monoclinic intermetallic TaWMo2 [P2/m] by r2SCAN -> lattice parameter a 2.774 Å, lattice constant b 4.490 Å, c lattice constant 5.297 Å, interaxial angle β in the conventional cell 99.91 °
trigonal barium zirconium niobium oxide Ba3ZrNb2O9 [P-3m1], bismuth substitutional on niobium (Bi_Nb), 25% Bi-doped by PBEsol -> lattice parameter a 5.873 Å, c lattice constant 7.307 Å, mean dopant–neighbour distance over the 6 closest atoms 2.316 Å, volumetric strain based on volume per atom 4.954 %
trigonal hafnium tantalum carbide HfTa2C3 [P-3m1] by PBEsol -> lattice parameter a 3.177 Å, c lattice constant 7.778 Å
trigonal hafnium tantalum niobium carbide HfTaNbC3 [P3m1], zirconium substitutional on tantalum (Zr_Ta), sublattice concentration 1/4 by r2SCAN -> lattice parameter a 3.213 Å, c lattice constant 7.864 Å, mean dopant–neighbour distance over the 6 closest atoms 2.295 Å, volumetric strain based on volume per atom 1.240 %
rhombohedral titanium bismuth iron oxide TiBiFe2O6 [R3], cobalt substitutional on iron (Co_Fe) (6-fold site), sublattice concentration 1/8 by PBEsol (remark: not the ground state) -> lattice parameter a 5.278 Å, c lattice constant 14.22 Å, mean dopant–neighbour distance over the 6 closest atoms 2.118 Å, volumetric strain based on volume per atom -0.281 %
hexagonal molybdenum chromium telluride MoCrTe4 [P-6m2] by rev-vdW-DF2 -> lattice parameter a 3.586 Å, c lattice constant 13.68 Å
orthorhombic iron antimonide FeSb2 [Pnnm] by PBE -> lattice parameter a 5.752 Å, lattice constant b 6.508 Å, c lattice constant 3.313 Å, density ρ 8.017 g cm⁻³, average nearest-neighbour interatomic distance 2.576 Å, minimum distance between any two atoms 2.576 Å [experimental value: a = 5.833, b = 6.538, c = 3.197 Å (diffraction, on the paper's own axes), density = 8.16 g/cm³ (loellingite, 298 K)]
orthorhombic ordered Hf0.25Zr0.75O2 [Amm2], scandium substitutional on zirconium (Sc_Zr) (site 1 of 2), sublattice concentration 1/6 by PBE -> lattice parameter a 3.631 Å, lattice constant b 7.262 Å, c lattice constant 10.44 Å, mean dopant–neighbour distance over the 4 closest atoms 2.099 Å, volumetric strain based on volume per atom -0.108 %
AuCuO4F2 [C2] by PBE+D3(BJ) -> lattice parameter a 7.463 Å, lattice constant b 6.634 Å, c lattice constant 4.305 Å, density ρ 5.652 g cm⁻³, average nearest-neighbour interatomic distance 1.630 Å, interaxial angle β in the conventional cell 92.10 °
Hf4CN3 [Cmmm] by PBEsol -> lattice parameter a 6.384 Å, lattice constant b 9.046 Å, c lattice constant 3.200 Å
tetragonal LuOI [P4/nmm] by PBE+D3(BJ) -> lattice parameter a 3.855 Å, c lattice constant 9.076 Å [experimental value: a = 3.85 Å]
monoclinic Sn2GeSi3N8 [Pm], carbon substitutional on nitrogen (C_N) (site 6 of 8), 6.25% C-doped by PBE -> lattice parameter a 8.155 Å, lattice constant b 3.131 Å, c lattice constant 8.297 Å, mean dopant–neighbour distance over the 3 closest atoms 1.967 Å, volumetric strain based on volume per atom 1.131 %
monoclinic yttrium scandium nitride YSc4N5 [C2/m], oxygen substitutional on nitrogen (O_N) (next to 6 Sc), sublattice concentration 1/15 by PBE -> lattice parameter a 10.77 Å, lattice constant b 3.243 Å, c lattice constant 7.963 Å, mean dopant–neighbour distance over the 6 closest atoms 2.321 Å, volumetric strain based on volume per atom -0.376 %
orthorhombic ordered RhSi0.5Ge0.5 [Pmc21] by PBEsol -> lattice parameter a 3.134 Å, lattice constant b 6.439 Å, c lattice constant 5.607 Å, density ρ 8.998 g cm⁻³, average nearest-neighbour interatomic distance 2.423 Å, minimum distance between any two atoms 2.398 Å
monoclinic FeMnP2S6 [C2] by rev-vdW-DF2 -> lattice parameter a 5.905 Å, lattice constant b 10.22 Å, c lattice constant 6.599 Å, density ρ 3.194 g cm⁻³, average nearest-neighbour interatomic distance 2.140 Å, interaxial angle β in the conventional cell 107.5 °
trigonal WTaS2Se2 [P3m1], phosphorus substitutional on selenium (P_Se) (site 1 of 4), sublattice concentration 1/12 by PBE+D3(BJ) -> lattice parameter a 3.281 Å, c lattice constant 24.76 Å, mean dopant–neighbour distance over the 3 closest atoms 2.436 Å, volumetric strain based on volume per atom -0.370 %